Simulation summary

| Crystal | Symmetry | Case | expt. | Functional | Remark | Result |
|---|---|---|---|---|---|---|
| fluorite titanium dioxide | - | - | TiO2 (phase not stated): band gap 3.0 eV (298 K) | vdW-DF2 | - | computed VBM–CBM gap 1.1 eV |
| L12 TiIr3 | Pm-3m | pressure: 2 GPa | - | MS-B86bl | - | computed VBM–CBM gap 0.0 eV |
| GaAl5N5Sb | P3m1 | +1.5% biaxial strain in the (0001) plane | - | rev-vdW-DF2 | - | computed VBM–CBM gap 0.0 eV |
| Zr3Ru | Pm-3n | - | - | DFT-LDA | - | formation energy -0.2 eV/atom |
| L21 TiFe2Ga | - | +1.5% (001) biaxial strain | unstrained TiFe2Ga (Fm-3m): volume 12.54 Å³/atom (diffraction) | r2SCAN meta-GGA | doubtful | mean atomic volume 13 A^3/atom |
| K2Cu2STe | Amm2 | on the lattice of Rb2Cu2STe | - | DFT-LDA | - | computed VBM–CBM gap 1.2 eV |
| MnIn12 | Im-3 | - | - | SevenNet-l3i5 (machine-learned potential) | - | lowest optical phonon frequency at Γ (imaginary shown as negative) 21.98 cm⁻¹ |
| ordered MnSn0.5Ge0.5 | I4mm | - | - | rev-vdW-DF2 | - | density of states N(E) averaged over approximately E_F ± 0.2 eV 0.642 states/eV per atom; mean Fermi speed 1.331 10⁵ m/s |
| ZnGa2Se4 | R3m | - | - | rev-vdW-DF2 | - | mean atomic volume 24 A^3/atom |
| C17H22B10 | P-1 | pressure: 1.5 GPa | - | DD-RSH-CAM | - | computed direct gap E_g,dir 3.619 eV |
| Ag2BiF8 | C2/m | - | - | rev-vdW-DF2 | - | mass per unit volume 5.584 g/cm³; average nearest-neighbor distance ⟨d_NN⟩ 2.053 Å; a 9.445 Å; unit cell dimension b 7.283 Å; cell parameter along the c axis 5.090 Å; angle between the a and c axes of the conventional cell 101.6 degrees |
| Ag2CuAlS4 | I-4 | - | - | PBEsol+DMFT | - | max. long-lived d moment (PM state) 0.034 μ_B; instantaneous d-shell moment (maximum over sites) 0.459 μ_B; quasiparticle mass renormalization 1.008 |
| O1-nickel dioxide | - | - | - | r2SCAN+rVV10 | - | a 2.772 Å; mass per unit volume 5.221 g/cm³; average nearest-neighbor distance ⟨d_NN⟩ 1.856 Å; minimum Ni–neighbor distance d_min 1.856 Å |
| Cs2RbRuF6 | I4/m | - | - | r2SCAN meta-GGA | doubtful: it includes the strain energy of another functional's geometry | formation energy -2.6 eV/atom |
| Na2CdZnF6 | Fm-3m | - | - | MN12-SX | - | computed direct gap E_g,dir 4.566 eV |
| Ru3Ni | I4/mmm | pressure: 2 GPa | - | DFT-LDA | - | density of states N(E) averaged over approximately E_F ± 0.2 eV 1.334 states/eV per atom; mean Fermi speed 3.411 10⁵ m/s |